At the PBEsol level, SnC [P63mc] (remark: doubtful) shows an average high-frequency dielectric constant of 10.12 and an orientationally averaged refractive index in the long-wavelength limit of 3.180. At the PBEsol level, rutile titanium dioxide (+1% biaxial strain in the (001) plane, other dimensions held) shows an average high-frequency dielectric constant of 7.939 and an orientationally averaged refractive index in the long-wavelength limit of 2.818. When unstrained TiO2 (rutile, P42/mnm) is measured, the electronic permittivity is 7 (single crystal, direction not clearly stated) and the refractive index is 2.9 (larger of the two principal indices). According to PBEsol, zinc-blende CdS [F-43m] (remark: doubtful) has an average high-frequency dielectric constant of 6.434 and an orientationally averaged refractive index in the long-wavelength limit of 2.537. When it is measured, the electronic permittivity is 5.27 (zincblende) and the refractive index is 2.5 (hawleyite, at 589 nm). At the PBE+D3(BJ) level, PbHgSe2 [R3m] (remark: doubtful) shows an average high-frequency dielectric constant of 11.68 and an orientationally averaged refractive index in the long-wavelength limit of 3.417. According to RPBE, zinc-blende ZnS [F-43m] (-2.4% uniaxial strain along [110], other dimensions held) has an average high-frequency dielectric constant of 5.760 and an orientationally averaged refractive index in the long-wavelength limit of 2.400. Measurements on unstrained ZnS (F-43m) find a refractive index of 2.37 (at 589 nm). Measurements on unstrained ZnS (sphalerite, F-43m) find an electronic permittivity of 5.2. At the PBE level, chalcopyrite silver aluminum telluride (-0.8% biaxial strain in the (001) plane) (remark: doubtful) shows an average high-frequency dielectric constant of 8.881 and an orientationally averaged refractive index in the long-wavelength limit of 2.980. At the PBEsol+D3(BJ) level, ZrO2 [Pca21] (+1% biaxial strain in the (100) plane) shows an average high-frequency dielectric constant of 5.539 and an orientationally averaged refractive index in the long-wavelength limit of 2.354. In the lab, unstrained ZrO2 (phase not stated) shows an electronic permittivity of 4.8 (refractive index squared) and a refractive index of 2.2 (at 633 nm). According to PBE, AuGaGeSe4 [I-4] (remark: doubtful) has an average high-frequency dielectric constant of 11.68. According to r2SCAN+D3(BJ)-ATM, alpha-quartz GeO2 [P3121] has an average high-frequency dielectric constant of 3.036, an orientationally averaged refractive index in the long-wavelength limit of 1.742 and a Δn (n_e − n_o) of 0.032. As measured, it has a refractive index of 1.735 (quartz) and a size of the birefringence of 0.04 (hexagonal). As measured, GeO2 (P42/mnm) has an electronic permittivity of 4.4 (along c). At the PBE level, Br1 Cs3 I2 [#139] shows an average high-frequency dielectric constant of 2.767. According to PBE, cinnabar mercury telluride (+0.5% biaxial strain in the (0001) plane) (remark: doubtful) has an average high-frequency dielectric constant of 13.72 and an orientationally averaged refractive index in the long-wavelength limit of 3.704. Experiment gives HgTe (phase not stated) an electronic permittivity of 14 (1.4e+18 carriers per cm³, 296 K, n-type, background value at plasma edge, in 22.4 kG field, infrared magnetoplasma reflection). Experiment gives unstrained HgTe (F-43m) a refractive index of 3.7. At the PBEsol level, spinel Y2CdS4 [Fd-3m] (+3% biaxial strain in the (001) plane) (remark: doubtful) shows an average high-frequency dielectric constant of 6.466 and an orientationally averaged refractive index in the long-wavelength limit of 2.543.